Computed values

Calculations on the (101) facet of tetragonal Cu4Pd8La (space group No. 139) with r2SCAN meta-GGA yield a surface energy σ of 1.57 J m⁻².
Calculations on orthorhombic ReNbSi (space group No. 46) with r2SCAN meta-GGA yield a mean atomic volume of 15.0 A^3/atom.
Calculations on D03 Mn3Si with r2SCAN meta-GGA yield a maximum on-site magnetic moment of 3.09 Bohr magnetons, a μ_0M_s of 0.26 T, a modulus of the electron spin polarization P(E_F) of 100 % and a FM stabilisation energy against the most favourable competing order of -123 meV per magnetic atom. Measurements on Mn3Si (Fm-3m) find an ordered moment of 0.19 μB (D0_3, for Mn, 4.2 K, B/D sites).
With r2SCAN+rVV10, we obtain for trigonal GaKPH (space group No. 156) a ΔE_f of -0.50 eV/atom.
With r2SCAN0, we obtain for monoclinic Ta2Zn3O8 (space group No. 15) a mean atomic volume of 12.1 A^3/atom. When it is measured, the volume is 12.26 Å³/atom (diffraction).
Calculations on rhombohedral Al3O7P (space group No. 160) with HSE06 hybrid DFT yield a mean atomic volume of 10.1 A^3/atom.
Calculations on hexagonal Be2ZnBaO4 (space group No. 190) with G0W0@r2SCAN, with spin-orbit coupling where it matters, averaged at 300 K, over all directions yield a mean effective mass of conduction electrons from one-shot GW of 0.647 m_e.
Calculations on hexagonal CuY3SiS7 (space group No. 173) with HSE06+D3 yield a magnetic moment of 0.00 μB/atom.
With r2SCAN meta-GGA, we obtain for orthorhombic RhZrSi (space group No. 62) a mean atomic volume of 16.0 A^3/atom.
With r2SCAN+rVV10, we obtain for monoclinic Pd5Ge (space group No. 12) a hyperbolic bandwidth of 0.00 eV, a metric chroma (C*) of 6, a CIELAB L* of 83, an a* value of 0.00, a yellowness (b*) of 6 and a lowest of the three principal plasma energies of 3.43 eV.
With r2SCAN meta-GGA, we obtain for orthorhombic GaPtNaO4 (space group No. 74) a calculated VBM–CBM gap of 0.51 eV.
Calculations on w-AlN with r2SCANh (remark: without LO-TO splitting) yield a highest-frequency Γ mode without LO–TO splitting of 750 cm^-1. In experiments on AlN (F-43m), the highest zone-centre phonon is 646 cm⁻¹ (film, infrared spectroscopic ellipsometry).
With HSE06 hybrid DFT, we obtain for TlSbO3 (space group R-3) a calculated VBM–CBM gap of 3.20 eV.
Calculations on orthorhombic Ga2Ca3Si2 (space group No. 71) with r2SCAN meta-GGA yield a density ρ of 3.19 g/cm^3, an energy relative to competing phases of -1 meV atom⁻¹, a cohesive energy E_c of 3.65 eV/atom and a density of states at the Fermi level of 0.24 per eV per atom.
With r2SCAN meta-GGA, we obtain for anatase TiO2 (space group No. 141) (remark: without LO-TO splitting) a highest-frequency Γ mode without LO–TO splitting of 631 cm^-1. Measurements on it find a highest zone-centre phonon of 639 cm⁻¹ (anatase, powder, Raman).
Calculations on monoclinic CoCu2SiO5 (space group No. 12) with r2SCAN+U yield a density ρ of 4.59 g/cm^3 and an energy relative to competing phases of 36 meV atom⁻¹.
With r2SCAN meta-GGA, we obtain for monoclinic Bi2BaO4 (space group No. 12) a clamped-ion permittivity ε_∞ computed with the r2SCAN functional of 4.69.
Calculations on rhombohedral InZnAsSe (space group No. 160) with G0W0 with spin-orbit coupling yield a calculated VBM–CBM gap of 1.04 eV.
With Boltzmann equation in r2SCAN+U, with Ga's mass set to 180.9, we obtain for orthorhombic GaFeMnO4 (space group No. 74) (temperature: 300, mass of: Ga, mass: 180.9) (remark: without scattering by spins) an orientation-averaged phonon thermal conductivity at 300 K from the Boltzmann transport equation using r²SCAN+U and a modified mass for one element of 11.90 W/m-K, a κ_L along the highest-κ_L direction with one element's mass modified (BTE, r²SCAN+U, 300 K) of 12.17 W/m-K, a r2SCAN+U BTE phonon thermal conductivity κ_ph in the direction of poorest heat conduction at 300 K, with one element's atomic mass changed of 11.40 W/m-K, a ratio of κ_ph in the most conductive direction to that in the least conductive at 300 K with one element assigned a different mass (BTE, r2SCAN with Hubbard U) of 1.07, a mean lattice thermal conductivity κ_l at 300 K with all elements monoisotopic and one assigned a different mass (Boltzmann transport, r2SCAN with a Hubbard U) of 12.01 W/m-K and a κ_lat(300 K) along the a axis from the BTE with r2SCAN+U force constants and mass substitution on one element of 12.14 W/m-K.
Calculations on the (010) facet of orthorhombic Ga2Fe3Mn3 (space group No. 47) with r2SCAN meta-GGA yield a surface energy σ of 1.89 J m⁻².
With r2SCAN meta-GGA, we obtain for LaPt2Si2 (space group P4/nmm) a calculated VBM–CBM gap of 0.00 eV. In the lab, it shows a band gap of 0 eV (a metal, no gap).
With r2SCAN meta-GGA, we obtain for tetragonal AlV2 (space group No. 139) (remark: the magnetic order is undecided) a magnetic moment of 0.00 μB/atom.
With r2SCAN meta-GGA, we obtain for tetragonal Al8Fe4Th (space group No. 139) a density ρ of 5.71 g/cm^3, an energy relative to competing phases of -36 meV atom⁻¹, a cohesive energy E_c of 4.46 eV/atom and a density of states at the Fermi level of 0.49 per eV per atom.
With r2SCAN+rVV10, we obtain for elpasolite ScNaK2F6 (space group No. 225) a mean atomic volume of 14.6 A^3/atom. Measurements on it find a volume of 15.20 Å³/atom (diffraction).
With r2SCAN, at 300 K with vibrations, we obtain for Nd3Te4 (space group I4/mmm) a r2SCAN volume at 300 K including vibrational effects of 36.41 A^3/atom. In the lab, Nd3Te4 (I-43d) shows a volume of 29.95 Å³/atom (diffraction).
With an optimally tuned hybrid (PBE-based, with a spin-orbit correction), we obtain for monoclinic Be2MgSe3 (space group No. 9) a calculated lowest direct band gap minus fundamental band gap from the optimally tuned hybrid of 0.44 eV.
With r2SCAN meta-GGA, we obtain for the (100) facet of cubic Cu2Ti3O (space group No. 213) an E_vac − E_F of 3.76 eV.
With AMSET without the carriers' screening of phonons (r2SCAN's bands fitted to HSE06's, with spin-orbit coupling), we obtain for monoclinic Cd3Te2Se (space group No. 9) an AMSET-calculated hole mobility μ_h at 600 K of 18 cm²/(V s), a maximum p-type power factor at 600 K from AMSET of 9.7 μW/(cm K²), a Seebeck coefficient calculated with AMSET at 600 K and a hole concentration of 10¹⁹ cm⁻³ of 386 μV/K, a ZT_max (p-type, T = 600 K, κ_ph assumed) of 0.43, a μ_h (AMSET, 600 K, second-best axis) of 16 cm²/(V s) and a polar optical phonon scattering rate of holes in the pure crystal at 600 K of 139.7 per ps.
With r2SCAN+rVV10, we obtain for the (10-10) facet of trigonal Tl6TeS2 (space group No. 157) a surface energy σ of 0.43 J m⁻².
With r2SCAN+rVV10, we obtain for Sr3AlSb3 (space group Cmce) a ΔE_f of -1.08 eV/atom.
Calculations on monoclinic Ni7Ta3 (space group No. 12) with r2SCAN+rVV10, with independent particles yield a film extinction coefficient at 193 nm of 2.48 and a refractive index n of the film at 193 nm of 1.15.
Calculations on orthorhombic TaTe5 (space group No. 63) with r2SCAN meta-GGA yield a hyperbolic bandwidth of 0.00 eV, a metric chroma (C*) of 7, a CIELAB L* of 76, an a* value of 0.00, a yellowness (b*) of 7 and a lowest of the three principal plasma energies of 0.94 eV.